DFT results

With PBE+U, we obtain for Ag2NiCrF7 (No. 74) a volume per atom of 14 Å3/atom.

With r²SCAN+rVV10, we obtain for SnZnO2 (No. 99) (remark: doubtful: it includes the strain energy of another functional's geometry) an E_f of -1.3 eV per atom.

Experimentally, CoFe (Pm-3m) has a volume of 11.66 Å³/atom (diffraction). With MACE-MPA-0 (machine-learned potential), we obtain for CoFe (No. 166) a volume per atom of 12 Å3/atom.

With DFT (PBEsol), we obtain for InGa2As3 (No. 119) (+2.4% (001) biaxial strain, out-of-plane dimension fixed) a lowest zone-center optical phonon frequency (negative if imaginary) of 57.76 cm^-1.